Calculated properties

RPBE predicts that tungsten mononitride in No. 12 has a density of states within about 0.2 eV of the Fermi energy of 0.198 states/eV per atom and a ⟨vF⟩ of 5.889 10⁵ m/s.

PET-MAD-S 1.6 (machine-learned potential) predicts that GeSn4S2Te3 in No. 107 has an E_f of -0.24 eV per atom.

PET-MAD-S 1.6+D3(BJ) (machine-learned potential) gives WMoS2Se2 in No. 156 (biaxial ε∥ = +0.75%, (0001) plane) an E_strained − E_unstrained of 1.599 meV atom⁻¹ and a mean in-plane normal stress in the tension-positive convention of 1.780 GPa.

DFT (PBE) gives Sn3Si5 (tin silicide) in No. 160 (biaxial ε∥ = +2%, (0001) plane) an E_strained − E_unstrained of 8.701 meV atom⁻¹ and a mean in-plane normal stress in the tension-positive convention of 2.594 GPa.

DFT (PBE) predicts that TaWMoN3 (tantalum tungsten molybdenum nitride) in No. 156 (biaxial ε∥ = +1%, (0001) plane) has a density of states within about 0.2 eV of the Fermi energy of 0.492 states/eV per atom, an E_strained − E_unstrained of 3.696 meV atom⁻¹ and a mean in-plane normal stress in the tension-positive convention of 5.935 GPa.

DFT (PBE) gives the W-Fe-Al compound WFe2Al in No. 225 (remark: not the ground state) an E_f of -0.20 eV per atom.

DFT (PBEsol) gives BaCaNb2O6 (barium calcium niobium oxide) in No. 123 (biaxial ε∥ = -3%, (001) plane) (remark: doubtful) a density of states within about 0.2 eV of the Fermi energy of 0.239 states/eV per atom.

DFT-LDA gives SnTiSe4 (tin titanium selenide) in No. 164 an elastic stiffness constant C33 of 64.75 GPa, an elastic stiffness constant C44 of 14.48 GPa and an isotropic Poisson ratio (VRH) of 0.287.

r2SCAN meta-GGA predicts that HfZr2N3 in P-3m1 has a density of states within about 0.2 eV of the Fermi energy of 0.292 states/eV per atom.

PET-OMat-S (machine-learned potential) gives YScB2O6 in R-3 (+2% biaxial strain in the (0001) plane) a mean atomic volume of 11.3 Å³/atom.

As measured, AlN (F-43m) has a smallest direct gap of 5.93 eV (film, spectroscopic ellipsometry). PBEsol+SOC gives aluminum nitride in No. 216 (with the lattice vectors of GaN) a calculated Eg (direct) of 3.094 eV.

DFT (PBE) predicts that Sr2NbTiO6 (strontium niobium titanium oxide) in No. 123 (uniaxially strained by +1.6% along [001], zero transverse strain) has a nearest-neighbor distance averaged over all atoms of 2.160 Å, a shortest bond length from O to its first coordination sphere of 2.002 Å and a longest O–neighbour distance in the first coordination sphere of 2.039 Å.

r2SCAN+rVV10 predicts that MoPtS4 (molybdenum platinum sulfide) in No. 12 has a density of states within about 0.2 eV of the Fermi energy of 0.499 states/eV per atom.

DFT-LDA gives the Sc-Gd compound ScGd in No. 221 (remark: not the ground state) a density of states within about 0.2 eV of the Fermi energy of 1.477 states/eV per atom, a ⟨vF⟩ of 3.131 10⁵ m/s, a spin polarization near the Fermi level of 2.61 % and a highest spin magnetic moment among all atomic sites of 6.820 Bohr magnetons.

DFT-LDA predicts that rubidium magnesium fluoride in No. 221 (with the lattice vectors of CsMgF3) (remark: without LO-TO splitting) has a maximum zone-center phonon frequency (no LO-TO splitting) of 348 cm⁻¹.

PET-OMat-S (machine-learned potential) gives the Co-Cu compound CoCu2 in No. 164 (remark: without LO-TO splitting) a maximum zone-center phonon frequency (no LO-TO splitting) of 243 cm⁻¹.